Calculated properties

* orthorhombic magnesium mercury zinc oxide (MgHg2ZnO4) in Pmm2, #25: r2SCAN+D4 density of states within about 0.2 eV of the Fermi level 0.103 states/eV per atom
* 4H-Ag in P63/mmc, -2% uniaxial strain along [0001]: SCC-DFTB (tight binding) volume 19.2 Å³/atom; vs lab value: unstrained Ag (P63/mmc): volume = 18.04 Å³/atom (diffraction)
* monoclinic ZnCdGe2P2As2 in C2, #5, +4.5% shear strain between [010] and [100]: HSE06 hybrid DFT mean electron effective mass 0.08 m_e
* LaFeO3 in R-3c, spins parallel: DFT (PBEsol) volume 11.2 Å³/atom; vs lab value: LaFeO3 (Pnma): volume = 12.11 Å³/atom (diffraction)